Computed values

At the r²SCAN level, B2 VRu (Pm-3m) shows an atomic volume of 13 A^3/atom. As measured, it has a volume of 13.50 Å³/atom (diffraction).
At the r²SCAN level, tetragonal RbK3V2F12 (P-4m2) shows a net magnetic moment μ of 0.1 μB/atom.
At the GGA-PBE level, Mg3Au (P63/mmc) shows an a-axis lattice constant of 4.706 angstrom, a c-axis length of 8.529 angstrom, a crystal density of 5.478 g/cc, a ⟨dNN⟩ of 2.752 angstrom, a smallest first-neighbour distance of magnesium of 2.717 angstrom and a maximum first-shell bond length around magnesium of 3.093 angstrom. Experimentally, it has a = 4.64, c = 8.46 Å (DO18).
At the SevenNet-l3i5 (machine-learned potential) level, rhombohedral Rb2LiOs2O6 (R-3) shows an atomic volume of 15 A^3/atom.
At the GGA-PBEsol level, monoclinic silver carbonate (Ag2CO3) (C2/m) shows a computed Eg of 0.2 eV. As measured, Ag2CO3 (monoclinic, P21/m) has a band gap of 2.36 eV (powder, UV-vis diffuse reflectance).
According to SevenNet-l3i5 (machine-learned potential), hexagonal tricobalt nitride has an atomic volume of 10 A^3/atom.
At the TPSS level, rhombohedral Li6CdZn (R-3m) (-1.2% biaxial strain in the (0001) plane) shows an atomic volume of 17 A^3/atom.
At the r²SCAN level, cubic scandium (Sc) (Fm-3m) shows a C44 of 29.21 GPa, a Poisson's ratio νH in the Hill approximation of 0.347, an aggregate compressional wave velocity VP of 5.012 km/s, a polycrystalline transverse sound velocity of 2.427 km/s and a θD^el of 277.0 K. As measured, Sc (P63/mmc) has a Poisson's ratio of 0.269, a longitudinal speed of sound of 5.57 km/s, a transverse speed of sound of 3.07 km/s and a Debye temperature of 360 K (calorimetric, low-temperature limit).
According to GLLB-SC, trigonal InGaAl2N4 (P3m1) (+3% uniaxial strain along [0001], other dimensions held) has a computed lowest direct band-gap energy E_dir of 1.911 eV.
At the r²SCAN level, rhombohedral TaWMoN3 (R3) (+1.5% biaxial strain in the (0001) plane) shows an a-axis lattice constant of 5.092 angstrom, a c-axis length of 8.511 angstrom, a crystal density of 13.11 g/cc, a ⟨dNN⟩ of 2.201 angstrom, a smallest first-neighbour distance of tungsten of 2.197 angstrom and a maximum first-shell bond length around tungsten of 2.221 angstrom.
According to DFT-LDA, hexagonal FeBN2 (P-6m2) (remark: doubtful: it includes the strain energy of another functional's geometry) has a formation energy of -0.1 eV per atom.
At the GGA-PBE level, Ru5Rh (Pmm2) (-1% biaxial strain in the (001) plane) shows a near-Fermi-level density of states (DOS, window half-width ≈ 0.4 eV) of 0.894 states/eV per atom, a strain energy of 5.736 meV per atom and an average in-plane stress (σxx + σyy)/2 (tensile > 0) of -6.780 GPa.
According to GGA-PBEsol, rhombohedral CoAlO3 (R-3) (at 6 GPa) has an a-axis lattice constant of 4.753 angstrom, a c-axis length of 12.74 angstrom, a crystal density of 5.351 g/cc, a ⟨dNN⟩ of 1.850 angstrom, a smallest first-neighbour distance of cobalt of 1.890 angstrom and a maximum first-shell bond length around cobalt of 1.893 angstrom.
According to GFN1-xTB (tight binding), wurtzite gallium arsenide (-2.4% biaxial strain in the (0001) plane) has a frequency of the lowest Γ-point optical mode (negative values denote imaginary frequencies) of 44.41 cm^-1.
According to PET-OMat-S+D3(BJ) (machine-learned potential), Cu2PbSiSe4 (I-4) (remark: without LO-TO splitting) has a highest optical phonon frequency at Γ of 365 cm^-1.
According to GGA-PBE, orthorhombic HfZrGe2O8 (Pmmm) has a hole effective mass (harmonic mean over directions) of 2.082 m₀.